{"formula": "Mg₂NaRbF₆", "sg": "P4/mmm", "xc": "LDA", "remark": "doubtful: it includes the strain energy of another functional's geometry", "energy of formation [eV/atom]": -3.44}
{"formula": "Fe₂GeS₂Se", "sg": "Pc", "case": "-0.8% uniaxial strain parallel to [001]", "xc": "GLLB-SC", "mean electron mass [m_e]": 1.05}
{"formula": "ordered PtGe₀.₅Si₀.₅", "sg": "Pmc2₁", "case": "+0.75% uniaxial strain parallel to [010]", "xc": "LAK", "density of states within about 0.4 eV of the Fermi level [states/eV per atom]": 0.226}
{"formula": "ordered W₀.₂₅Mo₀.₇₅S₂", "sg": "P-6m2", "case": "under biaxial strain of -1.6% in the (0001) plane", "xc": "rVV10", "lattice constant a [Å]": 3.163, "lattice constant c [Å]": 25.06, "density [g/cm³]": 5.568, "mean distance to the nearest neighbour [Å]": 2.425, "shortest distance from S to its first shell of neighbours [Å]": 2.424, "longest distance from S to its first shell of neighbours [Å]": 2.430}
{"formula": "Heusler Zn₂AgAu", "xc": "PBE+D3", "volume [Å³/atom]": 15.7, "experiment": "volume 15.60 Å³/atom (diffraction)"}
{"formula": "FeCo", "sg": "P2₁/m", "xc": "GGA-PBEsol", "net moment [μB/atom]": 2.16, "experiment": "FeCo (ordered CsCl type, Pm-3m): saturation moment per atom 2.5 μB (298 K, atomically ordered, approximate value)"}
{"formula": "RuMoN₂", "sg": "C2/c", "xc": "MACE-MPA-0 (machine-learned potential)", "remark": "doubtful: the cells may differ in a second way, such as a distortion that only some of them made, so their differences needn't come from the stated change", "volume [Å³/atom]": 9.7}
{"formula": "cubic gallium antimonide", "xc": "MS2", "mean electron mass [m_e]": 0.02, "experiment": "electron mass 0.042 m_e (cubic (Td), single crystal)"}
{"formula": "W₃NbS₂Se₆", "sg": "P3m1", "xc": "vdW-DF", "remark": "doubtful: it includes the strain energy of another functional's geometry", "energy of formation [eV/atom]": -0.66}
{"formula": "Sb₂SeTe₂", "case": "isolated sheet", "xc": "HSE06@PBE", "calculated smallest direct gap [eV]": 1.257}
{"formula": "ZnCd₅SSe₅", "sg": "Pm", "xc": "PBE0@PBE", "calculated band gap [eV]": 2.10}
{"formula": "Sn₄Ni₃PbO₁₂", "sg": "Im-3", "xc": "PBE+U", "net moment [μB/atom]": 0.30}
{"formula": "GeSi3O8", "sg": "C2/m", "case": "+2% biaxial strain in the (010) plane", "xc": "r²SCAN", "lattice constant a [Å]": 8.636, "lattice constant b [Å]": 5.400, "lattice constant c [Å]": 4.329, "density [g/cm³]": 4.686, "mean distance to the nearest neighbour [Å]": 1.771, "shortest distance from Ge to its first shell of neighbours [Å]": 1.852}
{"formula": "VNb₃Se₄Te₄", "sg": "P3m1", "case": "under biaxial strain of +1% in the (10-10) plane", "xc": "PBE+D3(BJ)", "net moment [μB/atom]": 0.07}
{"formula": "Al₁₁Mn₂La₁₆", "sg": "P-62m", "xc": "GGA-PBE", "energy of formation [eV/atom]": -0.27}
{"formula": "CuAu-ordered GaP₀.₅As₀.₅", "sg": "P-4m2", "case": "under biaxial strain of +0.5% in the (001) plane", "xc": "GGA-PBE", "remark": "doubtful", "mean electronic relative permittivity": 13.08}
{"formula": "BiSb₃Te₆", "sg": "Cm", "case": "under biaxial strain of +1% in the (100) plane", "xc": "PBE+D3(BJ)", "energy relative to the unstrained cell [meV/atom]": 0.842, "mean in-plane stress, positive in tension [GPa]": 0.416}
{"formula": "delafossite CuAlO2", "sg": "R-3m", "case": "+0.8% biaxial strain in the (0001) plane", "xc": "GGA-PBEsol", "volume [Å³/atom]": 10.1, "experiment": "unstrained CuAlO2 (R-3m): volume 10.04 Å³/atom (diffraction)"}
{"formula": "Co₇Mn", "sg": "P4/mmm", "case": "under biaxial strain of -1% in the (110) plane", "xc": "GGA-PBE", "net moment [μB/atom]": 1.91}
{"formula": "Rb₃Ge₃Br₂ClI₆", "sg": "Cm", "case": "under biaxial strain of -1.5% in the (001) plane", "xc": "GGA-PBEsol", "mean electron mass [m_e]": 0.14}
{"formula": "Ir₂Si", "sg": "P6₃/mmc", "case": "pressure: 5 GPa", "xc": "r²SCAN", "remark": "without LO-TO splitting", "top optical phonon [cm-1]": 371}
{"formula": "tungsten mononitride (WN)", "sg": "P6₃mc", "case": "+2% uniaxial strain parallel to [0001]", "xc": "PET-OMat-S (machine-learned potential)", "remark": "doubtful", "volume [Å³/atom]": 10.3, "experiment": "unstrained WN (P-6m2): volume 10.23 Å³/atom (diffraction)"}
{"formula": "germanium (Ge)", "case": "isolated sheet", "xc": "HSEsol", "remark": "doubtful: this k-mesh is coarse for a metal", "work function [eV]": 4.52}
{"formula": "rock-salt potassium bromide", "sg": "Fm-3m", "xc": "r2SCAN0", "calculated band gap [eV]": 6.77, "experiment": "band gap 7.5 eV (NaCl structure, approximate value)"}
{"formula": "Cr3Ru3P2", "sg": "Pm", "case": "+1% biaxial strain in the (010) plane", "xc": "GGA-PBEsol", "density of states within about 0.2 eV of the Fermi level [states/eV per atom]": 0.891, "energy relative to the unstrained cell [meV/atom]": 3.450, "mean in-plane stress, positive in tension [GPa]": 4.248}
{"formula": "orthorhombic germanium selenide", "xc": "MS2", "remark": "doubtful: it includes the strain energy of another functional's geometry", "energy of formation [eV/atom]": -0.19, "experiment": "formation enthalpy -50.3 kJ/mol (298.15 K)"}
{"formula": "YAl3O6", "sg": "C2/m", "case": "-1.2% biaxial strain in the (001) plane", "xc": "GLLB-SC", "calculated smallest direct gap [eV]": 8.347}
{"formula": "GaTlF₄", "sg": "I-4m2", "xc": "r²SCAN", "hole mass (harmonic mean over directions) [m_e]": 1.334, "shear modulus (Hill average) [GPa]": 10.02, "Young's modulus (Hill average) [GPa]": 26.77, "elastic constant C11 [GPa]": 47.82, "elastic constant C12 [GPa]": 15.30}
{"formula": "Ta2Nb2C3", "sg": "I4/mmm", "case": "on the lattice of Cr2Nb2C3", "xc": "GGA-PBEsol", "density of states within about 0.2 eV of the Fermi level [states/eV per atom]": 0.367}
{"formula": "W₂CrCN₂", "sg": "Amm2", "case": "+1% uniaxial strain parallel to [100]", "xc": "r²SCAN", "density of states within about 0.2 eV of the Fermi level [states/eV per atom]": 0.484, "energy relative to the unstrained cell [meV/atom]": 2.614, "uniaxial stress, positive in tension [GPa]": 8.786}
{"formula": "TaNb2P3", "sg": "I4/mmm", "case": "at 8 GPa", "xc": "CHGNet 0.3.0 (machine-learned potential)", "volume [Å³/atom]": 15.4}
{"formula": "Pb2SiC", "sg": "Cm", "xc": "TPSS", "remark": "doubtful: it includes the strain energy of another functional's geometry", "energy of formation [eV/atom]": 0.69}